formula, space group, system, method, remark, result, expt.
LiCrVO4, Imma, -, r2SCAN+U, the magnetic order is undecided, largest atomic moment 2.41 μB; magnetisation 0.00 T; lead of parallel spins over the best other order -16 meV per magnetic atom, -
AcBiFe2O6, Cm, -, r2SCAN+rVV10, -, largest atomic moment 3.71 μB; magnetisation 0.00 T; lead of parallel spins over the best other order -337 meV per magnetic atom, -
Mn2PI, P-3m1, -, r²SCAN, -, formation energy -0.63 eV/atom, -
YCo, R-3m, "double counting: fixed, kelvin: 600", PBEsol+DMFT at 600 K with a fixed double counting, -, "magnetic ions' share of the states at the poorer edge of the gap by DMFT, taken as 0 if there is no gap or a wide band sets it 0.0 %", -
MnThNb2O8, C2, -, r2SCAN+U, -, volume 12.5 Å³/atom, -
Ga5O6, P21/m, -, r²SCAN, -, net magnetic moment 0.00 μB/atom, -
RbTcF4, C2/c, -, r2SCAN+rVV10, -, volume 16.6 Å³/atom, -
Y2ScAs2, P4/mbm, -, GGA-PBE, -, volume 22.8 Å³/atom, -
TlBi(SeO3)2, P-3m1, -, r²SCAN, -, net magnetic moment 0.00 μB/atom, -
Zr2MnGa3, P63/mmc, -, r²SCAN, -, net magnetic moment 0.00 μB/atom, -
MnCrTeO6, Pc, -, r2SCAN+U, -, formation energy -1.77 eV/atom, -
Li2ReCl6, C2/m, -, r2SCAN+rVV10, -, theoretical least direct gap 0.59 eV, -
AgF2, Pbca, -, HSE, -, volume 14.7 Å³/atom, volume 13.59 Å³/atom (diffraction)
Sr3Lu8CdO16, Pm, -, HSE, -, theoretical band gap 4.15 eV, -
KCuFe2O4, Pc, -, r²SCAN, -, net magnetic moment 0.00 μB/atom, -
K3NaCu2As2, Pmm2, -, r²SCAN, -, volume 26.2 Å³/atom, -